Compound  Space group  Case  experiment  Functional  Remark  Result
rock-salt CrN  Fm-3m  Ta substituting for Cr, 1 in 16  -  HSE06  not the ground state  DOS within ~0.4 eV of EF 0.102 states/eV per atom; spin polarization near EF -38.57 %; largest atomic spin magnetic moment 2.616 μ_B
AlPdBaSi₂  I4̄m2  La_Ba center, 1 in 5  -  TM  -  DOS within ~0.4 eV of EF 0.255 states/eV per atom
YScAsSb  R3m  -  -  HSE06  -  DOS within ~0.4 eV of EF 0.113 states/eV per atom
GaCoSc₂  Fm3̄m  neutral Sc_Ga center, 32-atom cell  -  TM  not the ground state  DOS within ~0.4 eV of EF 0.693 states/eV per atom; spin polarization near EF 1.35 %; cell spin magnetic moment 6.64 μ_B; largest atomic spin magnetic moment 1.373 μ_B
CaMgLa2  P4mm  neutral La-on-Ca antisite, 32-atom cell  -  r²SCAN  -  DOS within ~0.4 eV of EF 1.158 states/eV per atom
InPd₇Sb₂  I4/mmm  -  -  GGA-PBEsol  -  DOS within ~0.4 eV of EF 0.327 states/eV per atom
TiZrSe₄  P2/m  -  -  HISS  -  DOS within ~0.4 eV of EF 0.017 states/eV per atom
rutile MnO₂  -  -  ordered moment 2.34 μB (for Mn)  MS-PBEl  -  DOS within ~0.4 eV of EF 0.045 states/eV per atom; largest atomic spin magnetic moment 2.611 μ_B
RhMoZr₂  Fm3̄m  -  -  LDA (VWN)  doubtful  DOS within ~0.4 eV of EF 0.875 states/eV per atom
Zn₂Ca₂Sr  C2/m  Ba_Sr center, 1 in 5  -  vdW-DF2  -  DOS within ~0.4 eV of EF 0.875 states/eV per atom
La2Ni4GeP3  Cmm2  As substituting for P (site 3 of 3), 1 in 9  -  GAM  -  DOS within ~0.4 eV of EF 0.555 states/eV per atom
Zn₃GeSb₄  I4̄2m  neutral Sb_Zn center (site 1 of 2), 32-atom cell  -  HSE12  -  DOS within ~0.4 eV of EF 0.313 states/eV per atom
Ni₃PdCo₃  R3  neutral V_Pd center, 28-atom cell  -  r²SCAN  -  DOS within ~0.4 eV of EF 0.998 states/eV per atom; spin polarization near EF -73.05 %; cell spin magnetic moment 32.34 μ_B; largest atomic spin magnetic moment 2.057 μ_B
eta-Ti₃N₂  -  C_N center, 1 in 14  -  r²SCAN  -  DOS within ~0.4 eV of EF 0.493 states/eV per atom
Zr3Nb3Sn2Pb  P-62m  -  -  r²SCAN  -  DOS within ~0.4 eV of EF 0.949 states/eV per atom
AgV₄Te₈  I4̄m2  Se_Te center (4-fold site), 1 in 16  -  r²SCAN  -  DOS within ~0.4 eV of EF 0.493 states/eV per atom; spin polarization near EF 39.22 %; cell spin magnetic moment 13.76 μ_B; largest atomic spin magnetic moment 1.941 μ_B
1T-TaS₂  P3̄m1  La_Ta center, 1 in 9  -  r2SCAN+D3(BJ)  -  DOS within ~0.4 eV of EF 0.452 states/eV per atom
L12 TiPt3  Pm-3m  Sn substituting for Pt, 1 in 24  -  r²SCAN  -  DOS within ~0.4 eV of EF 0.890 states/eV per atom
Mg2Ni3In3  P63/mcm  -  -  LDA  -  DOS within ~0.4 eV of EF 0.383 states/eV per atom
AlZnBaSi₂  I4̄m2  neutral V_Si center, 25-atom cell  -  optPBE-vdW  -  DOS within ~0.4 eV of EF 0.350 states/eV per atom
B20 NiSi  -  Cu_Si center, 1 in 16  -  r2SCAN+SOC  -  DOS within ~0.4 eV of EF 0.286 states/eV per atom
NiRh₂Ta  P4/mmm  neutral Rh_Ta center, 32-atom cell  -  r2SCAN+rVV10  -  DOS within ~0.4 eV of EF 0.604 states/eV per atom; spin polarization near EF -35.98 %; cell spin magnetic moment 8.982 μ_B; largest atomic spin magnetic moment 1.298 μ_B
GaPd₂La  R3̄m  -  -  HSE12  -  DOS within ~0.4 eV of EF 0.402 states/eV per atom
Nb₃Ti₄N₇  C2/m  neutral V_N center (site 2 of 4), 42-atom cell  -  HSE12s  -  DOS within ~0.4 eV of EF 0.306 states/eV per atom
hexagonal CoMnGe  -  Pb_Mn center, 1 in 12  -  HISS  -  DOS within ~0.4 eV of EF 0.293 states/eV per atom; spin polarization near EF -6.62 %; cell spin magnetic moment 56.81 μ_B; largest atomic spin magnetic moment 4.273 μ_B
GaTi₄SiC₂  P6̄m2  -  -  LDA  -  DOS within ~0.4 eV of EF 0.388 states/eV per atom
Ge₃Pb₅  Fmm2  -  -  r²SCAN  -  DOS within ~0.4 eV of EF 0.246 states/eV per atom
Nb3S  C2  -  -  N12  -  DOS within ~0.4 eV of EF 0.660 states/eV per atom
WVGeSi₃  Amm2  -  -  GGA-PBEsol  -  DOS within ~0.4 eV of EF 0.331 states/eV per atom
Al₃Ag₈  C2/m  neutral V_Ag center (site 2 of 4), 33-atom cell  -  HSE06  -  DOS within ~0.4 eV of EF 0.239 states/eV per atom
Zr₅Hf₃N₈  R3̄m  F_N center (next to 3 Hf and 3 Zr), 1 in 16  -  r²SCAN  -  DOS within ~0.4 eV of EF 0.314 states/eV per atom
Pt₄SSe₇  P3m1  neutral V_Se center (site 4 of 7), 36-atom cell  -  r2SCAN+D3(BJ)-ATM  -  DOS within ~0.4 eV of EF 0.197 states/eV per atom